Computed values

HSE06 hybrid DFT gives Co3O4 (Fd-3m) (at 4.5 GPa) (remark: doubtful: the step to a band edge, which was taken from another method's bands, may not hold here) a theoretical bandgap of 3.0 eV.
GGA-PBE predicts that a sheet of In3GaSe3S (-0.75% biaxial strain in its plane) has a theoretical bandgap of 1.8 eV.
Experiment gives unstrained CdCl2 (R-3m) a band gap of 6.4 eV (single crystal, near-normal-incidence reflectance). DFT-LDA gives CdCl2 (R-3m) (+2% biaxial strain in the (0001) plane, other dimensions held) a theoretical bandgap of 3.0 eV.
In the lab, ZnTe (F-43m) shows a band gap of 2.39 eV (2 K). GW (G0W0@PBE) predicts that zinc blende ZnTe has a theoretical bandgap of 1.9 eV.
Measurements on TiO2 (Pbca) find a band gap of 3.2 eV (brookite, approximate). DFT-LDA gives brookite titanium dioxide a theoretical bandgap of 2.3 eV.
PW91 predicts that N6Nb5Ta (P-6m2, hexagonal) (under biaxial strain of +2.4% in the (0001) plane, other dimensions fixed) has a theoretical bandgap of 0.0 eV.
GGA-PBE gives AlCuRh (Pmmm, orthorhombic) a theoretical bandgap of 0.0 eV.
PBE0@PBE gives α-gallium arsenate a theoretical bandgap of 5.7 eV.
HSE06@PBE predicts that I3KSr (P4/mbm, tetragonal) has a theoretical bandgap of 4.3 eV.
r2SCAN meta-GGA gives Ir2Pt2GeSi3 (Pm) (+2% uniaxial strain along [100]) a theoretical bandgap of 0.0 eV.
HSE06@PBE predicts that sodium peroxide (Immm, orthorhombic) (-1.2% (010) biaxial strain) has a theoretical bandgap of 3.8 eV.
PBE+D3(BJ) gives NbMoS4 (P-6m2) (+4.5% biaxial strain in the (0001) plane) a theoretical bandgap of 0.0 eV.